Computed values

crystal, symmetry, functional, result, experiment
CsBi3Se5, Pnma, PBEsol, lattice constant a 22.572 Å; lattice constant b 4.140 Å; lattice constant c 12.358 Å, "a = 22.74, b = 4.171, c = 12.472 Å (293 K, diffraction, on the paper's own axes)"
antimonselite (Sb2Se3), -, PBE0, lattice constant a 12.574 Å; lattice constant b 3.971 Å; lattice constant c 11.827 Å, "a = 11.68 Å (300 K, on the paper's own axes)"
D03 Fe3Ga, Fm-3m, LDA, lattice constant a 5.594 Å, a = 5.812 Å
Na2SrGeS4, R3c, revTPSS, lattice constant a 23.728 Å; lattice constant c 6.961 Å, "a = 23.543, c = 6.946 Å (296 K, diffraction)"
Bi4Si3O12, I-43d, MS2, lattice constant a 10.278 Å, "a = 10.3 Å (eulytite, neutron diffraction)"
MgTe2O5, Pbcn, revPBE, lattice constant a 7.483 Å; lattice constant b 10.994 Å; lattice constant c 6.152 Å, "a = 7.239, b = 10.658, c = 5.988 Å (295 K, diffraction, on the paper's own axes)"
D022 VPt3, I4/mmm, r²SCAN+D4, lattice constant a 3.851 Å; lattice constant c 7.888 Å, a = 3.86 Å (TiAl3 type (DO22))
Tl3PS4, Pnma, LAK, lattice constant a 9.052 Å; lattice constant b 11.290 Å; lattice constant c 9.294 Å, "a = 8.733, b = 10.849, c = 8.959 Å (diffraction, on the paper's own axes)"